Computed values

intermetallic AlCu, slab cut parallel to the (11-20) plane, ≈10-Å-thick layer
functional: LDA+SOC
work function Φ: 4.27 eV

TaSb2 (C2/m), (001) surface, 21.4 Å film
functional: DFT (PBEsol)
work function Φ: 4.75 eV

HfTiSi4 (hafnium titanium silicide) (Amm2), (010) face, 3.6 Å thick
functional: DFT (PBEsol)
work function Φ: 4.62 eV

Ti3CN2 (Immm), (001) face, 9.0 Å thick
functional: DFT (PBEsol)
work function Φ: 3.08 eV

TaMoC2 (P-6m2), (11-20) surface, 8.9 Å film
functional: DFT (PBE)
work function Φ: 4.08 eV

beta-Ag2Te, (001) face, 11.4 Å thick
functional: optB88-vdW
work function Φ: 4.36 eV

Re2RuPtSi2 (rhenium ruthenium platinum silicide) (Pmn21), (100) face, 3.9 Å thick
functional: DFT (PBE)
work function Φ: 4.78 eV

intermetallic LuLa, slab cut parallel to the (11-20) plane, thickness of about 11 Å, with substitution of the outermost La by Sc
functional: DFT (PBE)
work function Φ: 3.23 eV

FeCo4 (I4/mmm), (110) surface, 3.5 Å film
functional: revPBE
work function Φ: 4.14 eV

hexagonal graphite (C), two-dimensional (2D) nanosheet, layer count 5
functional: DFT-LDA
work function Φ: 4.52 eV
expt.: C (graphene monolayer on H-terminated SiC, P63/mmc): work function = 4.79 eV (monolayer, film, frequency-modulated Kelvin probe force microscopy)

delta′-NbN (P63/mmc), (10-10) face, 7.7 Å thick
functional: DFT (PBE)
work function Φ: 3.63 eV
expt.: NbN (phase not stated): work function = 3.92 eV

In, slab cut parallel to the (111) plane, ≈9-Å-thick layer
functional: DFT (PBEsol)
work function Φ: 3.96 eV